With DFT-PBEsol, we obtain for D022 Al$_3$Ta ((110) biaxial strain, ε$_∥$ = -3.6%, ε$_⊥$ = 0) a theoretical band gap of 0.00 eV. As measured, unstrained Al3Ta (I4/mmm) has a band gap of 0 eV (metallic, no gap).

Calculations on ScInN2 [P3m1] with DFT-PBE yield a bulk modulus of 130 GPa.

Calculations on cristobalite-type BAsO4 [I-4] with r²SCAN+rVV10 yield a volume of 11.2 Å³/atom. In experiments on BAsO4 (I-4), the volume is 11.26 Å³/atom (diffraction).

Calculations on BiTe$_2$Tl [#166] with DFT-PBEsol yield a lattice constant a of 4.502 Å, a lattice constant c of 23.09 Å, a density of 8.220 g/cm³ and a mean distance to the nearest neighbour of 3.189 Å. When it is measured, a = 4.526, c = 23.12 Å (X-ray diffraction) and the density is 8.06 g/cm³.

With DFT-r2SCAN, we obtain for GeO$_2$ [#9] a theoretical band gap of 4.19 eV. In the lab, GeO2 (rutile, P42/mnm) shows a band gap of 4.68 eV (10 K, optical absorption).

Calculations on W5Ti3 [R32] with EAM (force field) yield a volume of 17.3 Å³/atom.

Calculations on HfO$_4$Si [#141] with LAK (remark: doubtful: it includes the strain energy of another functional's geometry) yield a formation energy of -3.54 eV/atom. Experiment gives it a formation enthalpy of -2050.6 kJ/mol, or -3.5422 eV/atom (hafnon (zircon structure), 298 K, drop solution calorimetry).

With HSE06@PBE, we obtain for cubic AsB (ε_[110] = -1.5%, uniaxial) a theoretical band gap of 1.66 eV. Measurements on unstrained AsB (cubic (zinc blende), F-43m) find a band gap of 1.82 eV (single crystal, 300 K, UV-visible absorption).